As measured, Cs2O (R-3m) has a = 4.25, c = 18.967 Å (anti-CdCl2 type) and a density of 4.65 g/cm³ (hexagonal, 298 K). We ran GGA-PBEsol on anti-CdCl2-type Cs2O in R-3m and found that its unit-cell parameter a is 4.125 angstrom, its cell length c is 20.65 angstrom, its mass per unit volume is 4.613 g/cm3, its average nearest-neighbor distance ⟨d_NN⟩ is 2.821 angstrom, its shortest Cs nearest-neighbour distance is 2.821 angstrom and its longest Cs–neighbour distance in the first coordination sphere is 2.821 angstrom. We ran GGA-PBEsol on trigonal PbZnTe2 in P3m1 and found that its atomic volume is 28 Å3/atom. When Sn2SeTe in R-3m is calculated with GGA-PBEsol, the unit-cell parameter a is 4.332 angstrom, the cell length c is 21.12 angstrom, the mass per unit volume is 6.444 g/cm3 and the average nearest-neighbor distance ⟨d_NN⟩ is 3.025 angstrom. In the lab, BN (cubic, F-43m) shows a shear modulus of 405 GPa (polycrystal, 298 K). In the lab, BN (α, P63/mmc) shows a Young's modulus of 84.83 GPa (ceramic, 298 K, hot-pressed, parallel to pressing direction). We ran DFT-LDA on w-BN and found that its arithmetic mean of the Voigt and Reuss shear moduli is 405.8 GPa, its Hill-averaged Young's modulus is 912.9 GPa and its energy relative to the P-6m2 phase is -45.95 meV per atom. When orthorhombic Al4PSb3 in Pmm2 (+1% biaxial strain in the (001) plane) is calculated with PBE0, the calculated minimum vertical band gap is 1.983 eV. We ran r²SCAN on tetragonal In2AlPSb2 in I-4m2 and found that its calculated minimum vertical band gap is 0.663 eV. Experimentally, Ba3SrNb2O9 (P63/mmc) has a volume of 16.33 Å³/atom (diffraction). We ran GGA-PBE on trigonal Ba3SrNb2O9 in P-3m1 and found that its atomic volume is 16 Å3/atom. Measurements on GeO2 (P3221) find a band gap of 6.6 eV (hexagonal, quartz type). We ran HSE on α-quartz GeO2 and found that its calculated minimum vertical band gap is 5.394 eV. When monoclinic CSiO4 in P21 is calculated with PBE0@PBE, the calculated band-gap energy is 9.2 eV. We ran GFN1-xTB (tight binding) on zinc-blende SiGe (+2% uniaxial strain along [111], other dimensions held) and found that its calculated minimum vertical band gap is 1.804 eV. When hexagonal YAgO3 in P63cm (at 8 GPa) is calculated with GGA-PBE, the unit-cell parameter a is 6.360 angstrom, the cell length c is 11.40 angstrom, the mass per unit volume is 6.110 g/cm3, the average nearest-neighbor distance ⟨d_NN⟩ is 2.073 angstrom, the shortest Y nearest-neighbour distance is 2.267 angstrom and the longest Y–neighbour distance in the first coordination sphere is 2.378 angstrom. We ran SevenNet-l3i5 (machine-learned potential) on B2 CoFe in Pm-3m (+2.4% uniaxial strain along [001], other dimensions held) and found that its energy relative to the unstrained structure is 2.022 meV per atom and its longitudinal stress in uniaxial tension (+) or compression (−) is 2.704 GPa. When tetragonal EuPd2Sb2 in P4/nmm is calculated with PBE+U, the maximum atom-resolved spin moment is 6.730 μB. We ran r²SCAN on trigonal MoPt in P-3m1 (on the lattice of MoRu) and found that its average nearest-neighbor distance ⟨d_NN⟩ is 2.696 angstrom and its mean bond length between the Pt site and its 12 nearest neighbours is 2.744 angstrom. When WMoN2 in P-6m2 (P-6m2 order with 62% unlike pairs) is calculated with r²SCAN, the atomic volume is 10 Å3/atom. When Hg5Se4Te in I-4m2 (-1% uniaxial strain along [001]) is calculated with GGA-PBEsol (remark: without LO-TO splitting), the highest phonon wavenumber at q = 0 (without LO–TO splitting) is 164 cm-1.